With GGA-PBEsol, we obtain for orthorhombic PtRhMo4Nb2 (#47) a theoretical band gap of 0.00 eV. With r²SCAN50, we obtain for hexagonal BiTeBr (#186) a theoretical band gap of 3.54 eV. Measurements on BiTeBr (CdI2 type) find a band gap of 0.6 eV (approximate). With r²SCAN, we obtain for tetragonal ZnY2Sb4 (#115) a resistivity from phonons at 300 K (in the basal plane) of 18.45 μΩ cm, a resistivity from phonons at 300 K (along c) of 106.9 μΩ cm, an electron-phonon coupling constant λ of 0.395 and an electrons' mean free path at 300 K of 8.790 nm. Calculations on monoclinic SnSr3Li4SiN6 (#8) with GGA-PBEsol yield a shear modulus (Hill average) of 46.29 GPa, a Young's modulus (Hill average) of 117.0 GPa, a Poisson's ratio (Hill average) of 0.264, a longitudinal speed of sound in a polycrystal of 5.743 km/s and a transverse speed of sound in a polycrystal of 3.252 km/s. Calculations on tetragonal AgLi2NaI4 (#121) (-1.5% uniaxial strain along [110]) with r²SCAN yield a volume of 36.1 Å³ per atom. Calculations on tetragonal CrHf4 (#87) (on the lattice of Ta4Cr) with OFR2 yield a density of states within about 0.2 eV of the Fermi level of 1.060 states/eV per atom. With mTASK, we obtain for rhombohedral LuLiS2 (#166) a hole mass (harmonic mean over directions) of 0.897 m_e. Calculations on hexagonal Al3Pd2Y (#191) with r²SCAN yield a lowest optical phonon at the zone centre (negative if imaginary) of 129.1 cm⁻¹. Calculations on rhombohedral Ag2GeCdCl6 (#146) with GGA-PBEsol yield an elastic Debye temperature of 171.5 K. Calculations on A15 V3Si with HSE yield a density of states within about 0.2 eV of the Fermi level of 1.052 states/eV per atom. With rVV10, we obtain for orthorhombic SbO2At (#63) (remark: without LO-TO splitting) a highest zone-center phonon frequency of 605 cm⁻¹. With HSE, we obtain for orthorhombic Pd4ZnSr (#65) a bulk modulus of 100 GPa. With GGA-PBEsol, we obtain for tetragonal ZnAu2Pd (#119) a density of states within about 0.2 eV of the Fermi level of 0.247 states/eV per atom, a mean Fermi velocity of 10.78 10⁵ m/s, a shear modulus (Hill average) of 28.31 GPa, a Young's modulus (Hill average) of 80.48 GPa, an elastic constant C11 of 184.2 GPa and an elastic constant C12 of 175.1 GPa. With r²SCAN, we obtain for trigonal Ga2AgPt2 (#164) a formation energy of -0.43 eV per atom. With HSE, we obtain for tetragonal MnTe (#136) (remark: not the ground state) a largest spin moment on one atom of 4.709 μB. Experimentally, MnTe (P63/mmc) has an ordered moment of 4.62 μB (single crystal, for Mn, 2 K, single-crystal neutron diffraction). With AM05, we obtain for cubic B4As3P (#215) a hole mass (harmonic mean over directions) of 0.250 m_e, a shear modulus (Hill average) of 136.2 GPa, a Young's modulus (Hill average) of 312.2 GPa, a highest zone-centre vibration of the computed cell of 749.5 cm⁻¹, an energy of mixing from BP and BAs in the F-43m structure of 10.82 meV/atom and a Poisson's ratio (Hill average) of 0.146. Calculations on rhombohedral WBaF6 (#166) with PET-MAD-S 1.6 (machine-learned potential) yield a formation energy of -3.16 eV per atom. With MACE-MPA-0 (machine-learned potential), we obtain for Y4N2O3 (C2/m) a bulk modulus of 109 GPa. Calculations on orthorhombic ZnMg3Se4 (#38) (+1% biaxial strain in the (010) plane) with GGA-PBEsol yield a theoretical smallest direct gap of 1.964 eV. Calculations on tetragonal SnInMg2Sr (#107) (+3.6% shear strain between [110] and [001]) with HSE yield a density of states within about 0.2 eV of the Fermi level of 0.221 states/eV per atom, an energy relative to the unstrained cell of 3.906 meV/atom and a shear stress of 1.228 GPa. With PET-MAD-S 1.6 (machine-learned potential), we obtain for trigonal Hg5MgSe4Te2 (#156) (+1% biaxial strain in the (0001) plane) an energy relative to the unstrained cell of 1.399 meV/atom and a mean in-plane stress, positive in tension of 0.712 GPa. Calculations on monoclinic GaAlLi2I8 (#5) with PET-OMat-S (machine-learned potential) yield a transverse speed of sound in a polycrystal of 0.837 km/s and an elastic Debye temperature of 77.74 K. With AM05, we obtain for Ba2SnO4 (Fddd) a theoretical smallest direct gap of 2.606 eV. Calculations on orthorhombic Ni2CuCa2 (#71) with GGA-PBEsol yield a lowest optical phonon at the zone centre (negative if imaginary) of 116.9 cm⁻¹, an electron-phonon coupling constant λ of 0.169 and an electrons' mean free path at 300 K of 13.66 nm.